Computed values

## As<sub>2</sub>BGa (space group R3m), biaxially strained by +1% in the (10-10) plane
PET-OMat-S (machine-learned potential) results
volume per atom: 18.9 Å³/atom

## ScCuNiSn (space group F-43m)
PBEsol results
volume per atom: 15.2 Å³/atom

## Hg2SSe (space group Pmm2)
PET-MAD-S 1.6+D3(BJ) (machine-learned potential) results
volume per atom: 27.5 Å³/atom

## intermetallic TiOsAl<sub>2</sub> (space group F-43m)
r²SCAN results
volume per atom: 14.3 Å³/atom

## intermetallic Pt<sub>2</sub>Ni<sub>2</sub>CuRu<sub>3</sub> (space group Fmmm), biaxially strained by -2% in the (001) plane
PET-MAD-S 1.6 (machine-learned potential) results
volume per atom: 12.7 Å³/atom

## Ca2Pd3Si (space group R-3m)
PBEsol results
volume per atom: 17.7 Å³/atom

## MgYLa2O (space group P4/mmm)
MACE-MPA-0 (machine-learned potential) results
volume per atom: 25.5 Å³/atom

## SrCaHg2Sn2 (space group P3m1)
HSE12s results
volume per atom: 27.9 Å³/atom

## ordered Cd<sub>0.375</sub>Hg<sub>0.25</sub>Zn<sub>0.375</sub>S (space group P3m1), P = 4.5 GPa
Stillinger-Weber (force field) results
volume per atom: 21.7 Å³/atom

## intermetallic Nb<sub>6</sub>Cr (space group C2/m), [100] axis strained uniaxially by -0.5%
r²SCAN+rVV10 results
volume per atom: 16.9 Å³/atom

## SnMn2S6 (space group P-3m1)
r²SCAN+rVV10 results
volume per atom: 19.9 Å³/atom

## Cu<sub>2</sub>O<sub>2</sub>ScTe<sub>2</sub>Y (space group P4mm)
SevenNet-0+D3(BJ) (machine-learned potential) results
volume per atom: 17.3 Å³/atom

## intermetallic Hf<sub>2</sub>Sn (space group I4/mmm)
HSE06 results
volume per atom: 21.8 Å³/atom

## magnesium zirconium nitride MgZrN<sub>2</sub> (space group R-3m), P = 5 GPa
PET-OMat-S (machine-learned potential) results
volume per atom: 11.3 Å³/atom

## AsCdK<sub>4</sub>P (space group R3m)
r²SCAN+rVV10 results
volume per atom: 36.5 Å³/atom

## B8 barium oxide
PBEsol results
volume per atom: 19.9 Å³/atom

## intermetallic AuCd (space group R-3m)
SCAN+rVV10 results
volume per atom: 18.3 Å³/atom
expt.: AuCd (Pm-3m): volume = 18.30 Å³/atom (diffraction)

## AsRhSe (space group P2<sub>1</sub>3)
TM results
volume per atom: 17.5 Å³/atom

## Ga<sub>2</sub>InNSb<sub>2</sub> (space group Imm2)
PBEsol results
volume per atom: 23.2 Å³/atom

## Pb4SnS4Se (space group R-3m)
vdW-DF-cx results
volume per atom: 26.0 Å³/atom

## lanthanum sesquisulfide (La<sub>2</sub>S<sub>3</sub>) (space group R-3)
r²SCAN+D3(BJ)-ATM+SOC results
volume per atom: 31.2 Å³/atom
expt.: La2S3 (Pnma): volume = 25.78 Å³/atom (diffraction)

## AlSSi (space group R-3m), P = 2 GPa
rev-vdW-DF2 results
volume per atom: 20.6 Å³/atom

## In<sub>2</sub>Pb<sub>2</sub>STe<sub>4</sub> (space group P-3m1)
rev-vdW-DF2 results
volume per atom: 31.1 Å³/atom

## intermetallic Fe<sub>3</sub>Ni (space group P6<sub>3</sub>/mmc)
PBEsol results
remark: not the ground state
volume per atom: 10.1 Å³/atom